Calculated properties

CdPb4SeTe4 [No. 160]
functional: PET-OMat-S (machine-learned potential)
volume: 32.9 Å³ per atom

O5TiW [No. 31], -0.75% biaxial strain in the (100) plane
functional: DFT (PBE)
volume: 13.4 Å³ per atom

AuFeNiPt [No. 47]
functional: PET-OMat-S (machine-learned potential)
volume: 14.2 Å³ per atom

CoPd3Si8 [R-3m]
functional: PET-OMat-S (machine-learned potential)
remark: doubtful: it relaxed to a cell whose proportions differ from the given one's by over 8%
volume: 15.3 Å³ per atom

Ga5P2As2Sb [Cm]
functional: DFT (PBEsol)
volume: 22.6 Å³ per atom

Al2RhTi [No. 26]
functional: DFT (PBEsol)
volume: 14.6 Å³ per atom

BaGa2Li2 [No. 139]
functional: DFT (PBEsol)
volume: 23.2 Å³ per atom

Ga3Mg [No. 221]
functional: DFT (r2SCAN)
volume: 17.8 Å³ per atom

Cu3Se2 [No. 35], -3.6% biaxial strain in the (001) plane
functional: PET-MAD-S 1.6 (machine-learned potential)
volume: 16.9 Å³ per atom
experiment: unstrained Cu3Se2 (P-421m): volume 17.56 Å³/atom (diffraction)

In2PAs [P-4m2], -3% biaxial strain in the (001) plane
functional: DFT (PBE)
volume: 27.1 Å³ per atom

BBe2F2O3Rb [No. 155], -1.2% biaxial strain in the (0001) plane
functional: PET-OMat-S+D3(BJ) (machine-learned potential)
volume: 12.5 Å³ per atom
experiment: unstrained BBe2F2O3Rb (R32): volume 12.53 Å³/atom (293 K, diffraction)

Zn2ZrGeO6 [R3]
functional: SevenNet-l3i5 (machine-learned potential)
volume: 11.1 Å³ per atom